First-principles data

r2SCANh gives LiMg₂AlS₄ in Pmn2₁ a volume of 21.3 Å³ per atom. DFT-r2SCAN predicts that Rb3Zn2Ga2F13 in I4/mmm (no spin) has a volume of 12.9 Å³ per atom. DFT-PBE gives ScNiBN in P4/nmm a volume of 10.2 Å³ per atom. r2SCAN+D4 gives AlSbCl₈ in Cmcm a volume of 28.3 Å³ per atom. r2SCANh predicts that LiBaNbS4 in I-4 has a volume of 27.1 Å³ per atom. DFT-r2SCAN predicts that KYSiS4 in P21 has a volume of 24.8 Å³ per atom. DFT-PBE predicts that Cs₂O in Pnma has a volume of 37.2 Å³ per atom. As measured, Cs2O (R-3m) has a volume of 33.10 Å³/atom (diffraction). DFT-r2SCAN gives NaLaZn₂Sn₂ in P6₃/mmc (non-spin-polarized) a volume of 23.9 Å³ per atom. DFT-r2SCAN predicts that TcI3 in Pmmn has a volume of 37.0 Å³ per atom. r2SCAN+rVV10 gives Li₂SrAs₂ in P2₁/m a volume of 20.4 Å³ per atom. r2SCAN+U predicts that tetragonal LiMnO₂ in I4₁/amd has a volume of 9.2 Å³ per atom. Measurements on LiMnO2 (I41/amd) find a volume of 9.22 Å³/atom (diffraction). DFT-HSE06 predicts that TiSiO₄ in Imm2 has a volume of 22.6 Å³ per atom. DFT-r2SCAN gives VO2(B) in C2/m a volume of 11.3 Å³ per atom. Experiment gives VO2 (C2/m) a volume of 11.42 Å³/atom (diffraction). DFT-r2SCAN gives Cs₂AuSbCl₆ in I4/mmm a volume of 31.3 Å³ per atom. r2SCAN+rVV10 predicts that Ta₃SI₇ in P3m1 has a volume of 30.5 Å³ per atom. DFT-PBE gives lithium azide (LiN₃) in C2/m a volume of 11.4 Å³ per atom.